TiNbMn4 [#216] / r²SCAN (remark: doubtful) / total magnetic moment per atom 0.90 μB per atom
TaRhP [#189] / WC / mean density of states in a window of roughly ±0.2 eV centred on EF 0.539 states/eV per atom
V2RhSi2 [#127] / OFR2 / mean density of states in a window of roughly ±0.2 eV centred on EF 0.755 states/eV per atom
ZnNiH3 [#221] / WC / mean density of states in a window of roughly ±0.2 eV centred on EF 0.293 states/eV per atom
AuAl [#62] / HSE06 / mean density of states in a window of roughly ±0.2 eV centred on EF 0.203 states/eV per atom
GeSi4 [I-4m2] / GFN1-xTB (tight binding) / lowest Γ-point phonon frequency excluding acoustic modes (imaginary reported as negative) 74.08 cm-1
SnSb2Te4 [#166], -2.4% biaxial strain parallel to (0001) / BEEF-vdW (remark: without LO-TO splitting) / top zone-centre optical mode 165 cm-1 [experiment: unstrained SnSb2Te4 (R-3m): highest zone-centre phonon = 160.9 cm⁻¹ (Raman scattering)]
SrCaO4 [C2], +3% biaxial strain in the (001) plane / PET-OMat-S (machine-learned potential) / volume per atom 14.8 Å^3/atom
GaAl3P2Bi2 [R3m], -1.5% biaxial strain in the (0001) plane / PBEsol+D3(BJ) / E(ε) − E(0) 4.594 meV/atom / average of the two in-plane principal stresses (tension taken as positive) -1.993 GPa
AlGa3SnAs2Se [Cm] / HSE06 / maximum phonon frequency at Γ (simulation cell) 350.2 cm-1 / formation energy referenced to the I-42m phases of Ga4SnAs2Se and Al4SnAs2Se -0.564 meV/atom
RuCu3Al4 [Cmmm] / HSE12s+SOC / mean density of states in a window of roughly ±0.2 eV centred on EF 0.248 states/eV per atom
1T-hafnium diselenide [#164] / PET-OMat-S+D3(BJ) (machine-learned potential) / isotropic average of the lattice thermal conductivity tensor at 300 K 6.684 W/(m K) / basal-plane (⊥ c) lattice thermal conductivity at T = 300 K 8.971 W/(m K) / phonon thermal conductivity along the c-axis at 300 K 2.110 W/(m K) / average lattice thermal conductivity of the isotopically pure crystal at 300 K 6.758 W/(m K)
ordered Hf1.5Zr1.5Rh2Cu [#139] / HSE06 / volume per atom 17.3 Å^3/atom
VMo [#221], 1/1 superlattice / LDA / polycrystalline longitudinal sound velocity 6.432 km s⁻¹ / transverse acoustic velocity vT in polycrystalline form 3.034 km s⁻¹ / elastic-constant Debye temperature TD 424.7 K
NbVRh2Pt2Zn2 [C222] / PBEsol (remark: doubtful: it relaxed to a cell whose proportions differ from the given one's by over 8%) / total magnetic moment per atom 0.06 μB per atom
Mg2NH [R-3m] / vdW-DF3-opt1 / volume per atom 11.0 Å^3/atom
Th3Te3H3IBr2 [Cm], on the lattice of Th3Se3H3IBr2 / SevenNet-0+D3(BJ) (machine-learned potential) (remark: without LO-TO splitting) / top zone-centre optical mode 1055 cm-1
TaAl5 [#38] / SCAN / volume per atom 16.0 Å^3/atom
Cu3Sc2InO6 [C2/m] / PBEsol (remark: doubtful: it relaxed to a cell whose proportions differ from the given one's by over 8%) / static εr 12.2
AlLaCu [#129] / PBEsol / B0 59 GPa
CsRb2NbSe3Te [Cm] / r2SCAN+D3(BJ) / electron effective mass m* 1.29 m0
InGaAlN3 [P63mc] / PET-MAD-S 1.6 (machine-learned potential) / ΔHf -0.72 eV/atom
BaS (barium sulphide) [#194] / r²SCAN / D_calc 4.315 g/cm3 / ⟨dNN⟩ 3.199 Å / lattice constant a 4.402 Å / c-axis length 7.767 Å / average of the 6 shortest interatomic distances from the S site 3.199 Å [experiment: BaS (cubic, Fm-3m): density = 4.3 g/cm³ (293 K)]
MnNiGa [P63/mmc] / r²SCAN / ΔHf -0.38 eV/atom
GaIn2BP4 [#6] / evGW0@r2SCAN / calculated VBM–CBM gap 1.24 eV
Ag2Ga2GeO6 [#12] / PET-OMAD-S (machine-learned potential) / lowest Γ-point phonon frequency excluding acoustic modes (imaginary reported as negative) 64.54 cm-1
Ti2GeSi2 [#71] / LDA / ΔHf -0.56 eV/atom
Pb2Sn2Se2STe [Cm], +3% biaxial strain in the (001) plane / HSE06 / calculated direct band gap 0.684 eV / E(ε) − E(0) 7.985 meV/atom / average of the two in-plane principal stresses (tension taken as positive) 1.418 GPa
GeBi2Te4 [R-3m], -1.2% uniaxial strain along [1-100] / rVV10 / E(ε) − E(0) 0.784 meV/atom / uniaxial stress σ (positive in tension) -0.613 GPa
Y6AlSnC2 [#225] / PBEsol / mean density of states in a window of roughly ±0.2 eV centred on EF 0.301 states/eV per atom / arithmetic mean of the Voigt and Reuss shear moduli 69.28 GPa / E_VRH 164.3 GPa / c11 195.5 GPa / c12 33.15 GPa / c44 62.32 GPa
MgCd2Zn3Se6 [P3m1] / PBEsol / volume per atom 24.8 Å^3/atom
Ni3In2Ge [#191], -2.4% biaxial strain parallel to (11-20) / PBEsol / lowest Γ-point phonon frequency excluding acoustic modes (imaginary reported as negative) -47.22 cm-1